DFT results

MgZnO2 [I41/amd] by HSE06@PBE → calculated band-gap energy 3.78 eV [experiment: Mg0.5Zn0.5O (alloy): band gap = 4.5 eV (film, metastable solid solution)]
α-PbO by rev-vdW-DF2 → calculated lowest direct band-gap energy E_dir 2.189 eV [experiment: smallest direct gap = 2.84 eV (300 K, optical absorption)]
AlSc3O6 [R3] by AM05 (remark: doubtful) → direction-averaged hole mass mh (harmonic mean) 1.374 m_e
BaAu2 [P6/mmm] by PW91 → calculated band-gap energy 0.00 eV
Sr2SnTiO6 [I4/m], under biaxial strain of -1.5% in the (100) plane by rigid-ion Morse (force field) (remark: doubtful) → volume per atom 12.5 Å^3/atom
SiO2 [I41/amd], at a pressure of 1.5 GPa by non-SCC DFTB (tight binding) → volume per atom 8.1 Å^3/atom [experiment: SiO2 (P3221) at ambient pressure: volume = 13.03 Å³/atom (diffraction)]
SrPbRu2O6 [I-42m] by RPBE (remark: doubtful: it includes the strain energy of another functional's geometry) → formation enthalpy -1.19 eV per atom
Cs2Pb2Cl3Br3 [P-4m2], under biaxial strain of +1% in the (001) plane by optB88-vdW → direction-averaged hole mass mh (harmonic mean) 0.167 m_e
Bi2CuO4 [I4/mmm] by DFT-PBEsol → crystal density 9.552 g/cm^3, average nearest-neighbor distance ⟨dNN⟩ 2.173 angstrom, a 3.917 angstrom, c 12.36 angstrom, mean bond length between the Bi site and its 4 nearest neighbours 2.333 angstrom [experiment: Bi2CuO4 (P4/ncc): density = 8.56 g/cm³]
MnCoB2 [Pmn21], -0.8% uniaxial strain along [100] by MACE-MPA-0 (machine-learned potential) → energy relative to the unstrained structure 0.392 meV atom⁻¹, uniaxial stress (tension positive) -2.023 GPa
NiAg [R-3m], under biaxial strain of +1% in the (11-20) plane by DFT-PBE → density of states at the Fermi level 1.037 states/eV per atom, ⟨vF⟩ 3.226 10⁵ m/s, energy relative to the unstrained structure 1.864 meV atom⁻¹, mean biaxial stress (tension positive) 2.199 GPa
4H-SiC, under biaxial strain of -0.75% in the (0001) plane by DFT-r2SCAN → calculated lowest direct band-gap energy E_dir 3.756 eV [experiment: unstrained SiC (3C, F-43m): smallest direct gap = 5.8 eV (X5v-X1c critical point transition, assigned with band calculation, reflectivity)]
Fe2GaAs [P21], under biaxial strain of +1% in the (001) plane by DFT (LDA) → volume per atom 11.9 Å^3/atom
AlInGa2O6 [P-3m1], under biaxial strain of -1.5% in the (10-10) plane by DFT-PBE → me* 0.24 m_e
C14 ScFe2, biaxially strained by -3% in the (10-10) plane, cell otherwise fixed by DFT-PBE → net magnetic moment μ 0.68 μB per atom [experiment: ScFe2 (P63/mmc): net moment = 0.773 μB/atom (at 4 K, from magnetisation isotherms, on a powder)]
GeSi7 [Pm], +3% shear strain between [010] and [100] by DFT-PBEsol → lowest optical phonon frequency at Γ (imaginary shown as negative) 78.38 cm-1